First-principles data

* trigonal ZnCd2CaO4 [No. 156]: SevenNet-l3i5 (machine-learned potential) elastic constant C44 17.37 GPa
* tetragonal iron disilicide [No. 123]: PET-OMat-S (machine-learned potential) elastic constant C44 93.01 GPa, Poisson's ratio (Hill average) 0.234, longitudinal speed of sound in a polycrystal 8.076 km/s, transverse speed of sound in a polycrystal 4.762 km/s, elastic Debye temperature 676.5 K; vs measured: FeSi2 (β, Cmce): Debye temperature = 618 K (powder, 300 to 850 K, from temperature dependence of Mössbauer absorption area, Mössbauer f-factor)
* rhombohedral ordered InGa0.5Al0.5O3 [No. 146]: SevenNet-l3i5 (machine-learned potential) elastic constant C44 68.19 GPa, Poisson's ratio (Hill average) 0.293, longitudinal speed of sound in a polycrystal 6.465 km/s, transverse speed of sound in a polycrystal 3.497 km/s, elastic Debye temperature 522.0 K
* rhombohedral antimony telluride [No. 166]: PBE+D3(BJ) elastic constant C44 36.77 GPa
* fluorite-type Sn2Pt: AM05 elastic constant C44 24.75 GPa
* hexagonal ordered Si0.5Ge0.5 [No. 186], constrained to the SiSn lattice: PBE elastic constant C44 31.99 GPa, Poisson's ratio (Hill average) -0.118, longitudinal speed of sound in a polycrystal 4.683 km/s, transverse speed of sound in a polycrystal 3.482 km/s, elastic Debye temperature 367.7 K
* PbGeSi [P3m1]: MACE-MPA-0 (machine-learned potential) elastic constant C44 12.14 GPa
* Mn2PtNi9 [P4/mmm]: MACE-MPA-0 (machine-learned potential) elastic constant C44 123.1 GPa, Poisson's ratio (Hill average) 0.289, longitudinal speed of sound in a polycrystal 5.708 km/s, transverse speed of sound in a polycrystal 3.110 km/s, elastic Debye temperature 454.9 K
* tetragonal Ba5Si3 [No. 140]: MACE-MPA-0 (machine-learned potential) elastic constant C44 13.78 GPa, Poisson's ratio (Hill average) 0.305, longitudinal speed of sound in a polycrystal 3.183 km/s, transverse speed of sound in a polycrystal 1.687 km/s, elastic Debye temperature 168.4 K
* cubic hafnium nitride [No. 225], constrained to the InN lattice: PBE elastic constant C44 97.26 GPa, Poisson's ratio (Hill average) 0.231, longitudinal speed of sound in a polycrystal 5.063 km/s, transverse speed of sound in a polycrystal 2.996 km/s, elastic Debye temperature 420.5 K; vs measured: unstrained HfN (Fm-3m): C44 = 150 GPa (295 K, neutron scattering), Debye temperature = 421 K (calorimetric); unstrained HfN (cubic, Fm-3m): Poisson's ratio = 0.25
* InGa3TeSe3 [P3m1]: MACE-MPA-0+D3(BJ) (machine-learned potential) elastic constant C44 11.41 GPa
* trigonal AlScYN3 [No. 156]: PET-OMAD-S (machine-learned potential) elastic constant C44 115.5 GPa, Poisson's ratio (Hill average) 0.252, longitudinal speed of sound in a polycrystal 8.380 km/s, transverse speed of sound in a polycrystal 4.826 km/s, elastic Debye temperature 712.9 K